{"compound": "bcc Fe", "method": "LDA", "volume per atom [Å3/atom]": 10.5, "observed": "volume 11.77 Å³/atom (300 K, diffraction)"}
{"compound": "Co3Mn3N8", "space_group": "R-3m", "method": "PBE", "volume per atom [Å3/atom]": 9.2}